[r²SCAN] LaYCu2Ni2 (P-3m1): enthalpy of formation = -0.27 eV atom⁻¹
[SevenNet-l3i5 (machine-learned potential)] TaPt2Pd (Pmmn), under biaxial strain of +0.8% in the (001) plane: cell volume per atom = 16.0 A^3/atom
[rVV10] C20H20AsF6O4S12 (P-1), P = 3 GPa: longest H–X distance (X = first-shell neighbor) = 1.098 Å, ΔV/V_0 = -11.72 %
[LDA] MgHg2S3 (Cm), Cm order (remark: doubtful: it includes the strain energy of another functional's geometry): relative energy vs. Cc ordering = 1.273 meV/atom
[PBEsol] Ti2WSn (Cmcm): density of states within about 0.2 eV of the Fermi energy = 0.410 states/eV per atom
[LDA] PdNO2F6 (Cmmm): net magnetization = 0.06 Bohr magnetons per atom
[PBEsol] Re3Pd5 (P2/m), on the lattice of Mn3Pd5: density of states within about 0.4 eV of the Fermi energy = 1.143 states/eV per atom
[TASK] Sb3AlN2As2 (P3m1) (remark: doubtful): reciprocal of the direction-averaged inverse hole effective mass = 1.091 m_0
[SOGGA] La3Se4 (R-3m) (remark: doubtful: it includes the strain energy of another functional's geometry): enthalpy of formation = -1.83 eV atom⁻¹; vs experimental value: La3Se4 (I-43d): formation enthalpy = -1340 kJ/mol (298 K)
[PBEsol] Lu2ZnNi2 (Immm): density of states within about 0.2 eV of the Fermi energy = 0.584 states/eV per atom, VRH shear modulus G = 43.62 GPa, polycrystalline Young's modulus (Hill) = 115.3 GPa, polycrystalline Poisson's ratio ν (Hill average) = 0.322, polycrystalline longitudinal sound velocity = 3.965 km s⁻¹, transverse elastic wave velocity in the polycrystal = 2.033 km s⁻¹
[r²SCAN] cubic perovskite SrFeO3, ferromagnetic alignment: maximum local spin moment = 3.313 μ_B; vs experimental value: SrFeO3 (perovskite, Pm-3m): ordered moment = 2.7 μB (for Fe, 77 K, helical spin structure)
[r²SCAN] Ta3W3Mo2 (Cmm2): enthalpy of formation = -0.05 eV atom⁻¹
[HSE06] MnBPb (P21/m), spins parallel: net magnetization = 1.23 Bohr magnetons per atom
[MS-B86bl] Fe2Ir2Co2GaSi (P-4m2) (remark: doubtful: it includes the strain energy of another functional's geometry): enthalpy of formation = -0.36 eV atom⁻¹
[AK13] Al5PAs3Sb (C2), C2 ordered phase, 50% dissimilar pairs: reciprocal of the direction-averaged inverse hole effective mass = 0.379 m_0
[LDA] V2GaSi (P6_3/mmc): density of states within about 0.2 eV of the Fermi energy = 0.875 states/eV per atom
[r²SCAN] Ca2AuO2Cl (R-3m), under biaxial strain of +1% in the (0001) plane: conduction-band effective mass = 0.58 m_0
[LDA] Y5Ga4 (C2/m): density of states within about 0.2 eV of the Fermi energy = 0.774 states/eV per atom
[PET-OMAD-S (machine-learned potential)] Rb3KIn4P4H4 (R3m): bulk modulus K = 30 GPa
[r²SCAN+D3(BJ)] SiHBr3 (P6_3), P = 2 GPa (remark: without LO-TO splitting): ω_max(Γ) = 2356 cm⁻¹
[PBEsol] CaCu2Sn2 (C2/m): enthalpy of formation = -0.36 eV atom⁻¹
[PBEsol+D3(BJ)+SOC] C3H12BN (R3m), P = 3 GPa: conduction-band effective mass = 1.33 m_0
[PET-OMAD-S (machine-learned potential)] Ag2HfS2Se (C2/m): bulk modulus K = 35 GPa
[r²SCAN] Ta5Nb4 (I4/mmm), uniaxial [001] strain of +3%: length of lattice vector a = 9.812 Å, c = 3.404 Å, calculated density = 12.94 g/cm³, mean NN distance = 2.861 Å, distance from niobium to the closest atom in its first coordination shell = 2.846 Å, longest Nb–X distance (X = first-shell neighbor) = 2.884 Å